Compound & Space group & System & Functional & Remark & Result & measured \\
\hline
(11-20) trigonal TiSiC2 surface & P3m1, trigonal & 4.9 Å film & HSEsol & - & calculated Eg 1.19 eV & - \\
GaAlO3 & R-3 & N substituting for O, 16.7% N & GGA-PBE & - & calculated largest Eg near the Fermi energy 2.486 eV; calculated HOMO-LUMO gap 0.536 eV & GaAlO3 (alloy, R-3c): band gap = 6.45 eV (film, XPS energy-loss onset) \\
PtCuAl3 & P3m1 & (11-20) surface, 8.5 Å film & DFT-LDA & - & near-Fermi-level density of states (DOS, window half-width ≈ 0.2 eV) 0.308 states/eV per atom & - \\
tetragonal Si2GeC & P-4m2, tetragonal & - & PET-OMAD-S (machine-learned potential) & doubtful: the cell and its end members may not have kept one structure & enthalpy of mixing ΔH_mix from the F-43m end members SiGe and SiC 369.3 meV per atom & - \\